DFT-PBEsol run on Ni3AuCu2Sn2 (Amm2), +3% uniaxial strain along [001] finished: cell volume per atom = 14.1 Å^3/atom
DFT-HSE06 run on Sc2In2As3F3 (C2), at the lattice parameters of Sc2In2P3F3 finished: strong optical absorption onset E_onset at 10 μm⁻¹ = 1.806 eV, R(589 nm) = 35.18 %, refractive index at 589 nm = 3.751, extinction coefficient at 589 nm = 0.759, refractive index at 193 nm = 1.435, extinction coefficient at 193 nm = 1.609
DFT-PBEsol run on Hf5Zn4Al (P4/mmm) (remark: without LO-TO splitting) finished: highest phonon wavenumber at q = 0 (without LO–TO splitting) = 287 cm-1
DFT-PBEsol run on ZrTiMoO6 (Cm) finished: max. atomic spin moment m_s = 1.406 μ_B
PET-OMat-S (machine-learned potential) run on Pd3Mn7 (C2/m) finished: ΔH_f = 0.00 eV atom⁻¹
DFT-PBEsol run on dolomite CaMgC2O6 (R-3) (remark: doubtful) finished: hole effective mass (harmonic mean over directions) = 3.844 m0
v2-sregTM run on CoPd4Zn (P4/mmm) finished: D(E) averaged from about 0.2 eV below to about 0.2 eV above E_F = 0.662 states/eV per atom, spin polarisation near the Fermi level = -46.79 %, max. atomic spin moment m_s = 2.078 μ_B
HSE06+D3 run on YGaO3 (P4mm) finished: electron band mass = 0.36 m0
WC run on Mg2ScVO6 (R3) finished: calculated E_g^dir = 2.409 eV
DFT-r2SCAN run on Mo4NiGaS8 (F-43m) finished: Voigt-Reuss-Hill Poisson ratio ν_VRH = 0.355, longitudinal sound speed in the polycrystalline material = 5.993 km/s, aggregate shear-wave velocity V_S = 2.843 km/s, elastic Debye temperature θ_D = 368.1 K
DFT-HSE06 run on CdZnGe2As4 (I-4) finished: calculated E_g^dir = 0.718 eV
DFT-PBEsol run on NaAg3HfO4 (P-43m) finished: density ρ = 5.627 g/cm^3, average nearest-neighbour interatomic distance = 2.195 Å, unit-cell parameter a = 5.581 Å, mean distance between the oxygen site and the 5 closest atoms = 2.353 Å
DFT-r2SCAN run on Mn6S4SeTe (Cm), +0.5% uniaxial strain along [001] (remark: not the ground state) finished: max. atomic spin moment m_s = 4.526 μ_B
DFT-PBEsol run on BaLaPt4 (F-43m) finished: Voigt-Reuss-Hill Poisson ratio ν_VRH = 0.329, longitudinal sound speed in the polycrystalline material = 3.927 km/s, aggregate shear-wave velocity V_S = 1.982 km/s, elastic Debye temperature θ_D = 244.2 K
DFT-HSE06 run on CaIrPd (Imma) finished: calculated band gap = 0.00 eV
DFT-r2SCAN run on Au2ZnGa3 (P42/mcm) finished: cell volume per atom = 18.7 Å^3/atom
SOGGA run on Pt4CuZn3 (I4/mmm) finished: D(E) averaged from about 0.2 eV below to about 0.2 eV above E_F = 0.279 states/eV per atom
rev-vdW-DF2 run on Se (R-3m), at 1.5 GPa (remark: doubtful: the result may have an error that comes from the set-up or the analysis) finished: R(589 nm) = 54.11 %, refractive index at 589 nm = 2.652, extinction coefficient at 589 nm = 3.127 [measured: Se (red amorphous) at ambient pressure: refractive index 2.92]
mTASK run on tetragonal YNbO4 (I41/a), at a pressure of 2 GPa finished: calculated band gap = 5.11 eV [measured: YNbO4 (monoclinic fergusonite, C2/c) at ambient pressure: band gap 4.55 eV (powder, UV-vis diffuse reflectance)]
DFT-HSE06 run on TaNbPd6 (P-6m2), (11-20) plane strained biaxially by +2%, remaining dimensions unchanged finished: calculated band gap = 0.00 eV
DFT-PBEsol run on Ni2In-type SrF2, at a pressure of 3 GPa finished: cell volume per atom = 13.3 Å^3/atom [measured: SrF2 (Fm-3m) at ambient pressure: volume 16.26 Å³/atom (diffraction)]
PET-OMat-S (machine-learned potential) run on Co6BGa2 (P-62m) finished: B_0 = 173 GPa
DFT-r2SCAN run on TeSO4 (C2/c) (remark: doubtful) finished: electron band mass = 2.21 m0
DFT-HSE06 run on Mg2Ge2P3As (C2) finished: density ρ = 3.313 g/cm^3, average nearest-neighbour interatomic distance = 2.395 Å, unit-cell parameter a = 12.17 Å, b lattice parameter = 5.792 Å, lattice constant c = 5.832 Å, lattice parameter β (conventional cell) = 118.1 deg